DFT results

- cadmium tin phosphide chalcopyrite: DFT (LDA) volume 24.4 Å³ per atom
- ZnPbSSe (space group P4/mmm, no. 123): DFT-PBEsol volume 22.4 Å³ per atom
- TaMo5N6 (space group C2/m), at 2 GPa: PET-OMat-S (machine-learned potential) volume 10.1 Å³ per atom
- Mg3NiSi2O8 (space group Pmc21): SevenNet-l3i5 (machine-learned potential) volume 10.6 Å³ per atom
- ordered Hf₀.₄Ti₀.₆O₂ (space group R-3m, no. 166), at 5 GPa: r2SCAN+rVV10 volume 9.6 Å³ per atom
- CuCaP (space group P6₃/mmc, no. 194): DFT-PBEsol volume 17.8 Å³ per atom
- SnKCsCl₆ (space group F-43m, no. 216), uniaxially strained by -1.6% along [001]: rev-vdW-DF2 volume 29.5 Å³ per atom
- CdLaLiSb₂ (space group Pmmm, no. 47), at 5 GPa: SevenNet-0 (machine-learned potential) volume 24.4 Å³ per atom
- cubic BaSnO3 (space group Pm-3m), -1% biaxial strain in the (111) plane: rigid-ion Morse (force field) volume 13.8 Å³ per atom; vs experiment: unstrained BaSnO3 (Pm-3m): volume 13.87 Å³/atom (diffraction)
- Mg3PAs (space group Pmm2), -1.5% biaxial strain in the (010) plane: DFT (LDA) volume 22.1 Å³ per atom
- ordered Ga₀.₈Al₀.₂As (space group Imm2, no. 44), uniaxially strained by +2.25% along [010]: GFN1-xTB (tight binding) volume 23.8 Å³ per atom
- B2 MnNi (space group Pm-3m, no. 221), biaxial ε∥ = -1%, (001) plane: DFT-PBE volume 12.4 Å³ per atom; vs experiment: unstrained MnNi (Pm-3m): volume 13.23 Å³/atom (diffraction)
- ordered ZnS₀.₆Se₀.₄ (space group Cm, no. 8): Stillinger-Weber (force field) volume 21.1 Å³ per atom
- PbHgSeTe (space group R3m, no. 160): DFT-PBE volume 39.2 Å³ per atom
- Cu2ZnSnO4 (space group P-3m1): MACE-MPA-0 (machine-learned potential) volume 13.7 Å³ per atom
- PbCaHfSnO6 (space group F-43m): DFT-PBEsol volume 13.4 Å³ per atom
- MnAgK₂F₆ (space group Fm-3m, no. 225): SevenNet-0 (machine-learned potential) volume 16.3 Å³ per atom
- ordered W₀.₇₅Mo₀.₂₅O₃ (space group I4mm, no. 107), uniaxially strained by -1.6% along [110]: PET-OMAD-S (machine-learned potential) volume 13.9 Å³ per atom
- MnGeSSe (space group Pm, no. 6): DFT (LDA) (remark: doubtful) volume 18.6 Å³ per atom
- Pb4S2SeTe (space group Pm), +0.75% biaxial strain in the (100) plane: r2SCAN+rVV10 volume 29.4 Å³ per atom
- anatase titanium dioxide (space group I4₁/amd, no. 141): MACE-MPA-0 (machine-learned potential) volume 11.8 Å³ per atom; vs experiment: volume 11.36 Å³/atom (diffraction)
- ordered Sn₀.₅Ge₀.₅Se₀.₇₅Te₀.₂₅ (space group Pm, no. 6), biaxial ε∥ = +0.75%, (001) plane: rev-vdW-DF2 volume 27.3 Å³ per atom
- ordered GeSe₀.₅Te₀.₅ (space group P4/mmm, no. 123), at 0.5 GPa: DFT-r2SCAN volume 24.3 Å³ per atom
- ordered AlP₀.₄As₀.₆ (space group I-4m2, no. 119), uniaxially strained by +2% along [100]: DFT-PBEsol volume 22.1 Å³ per atom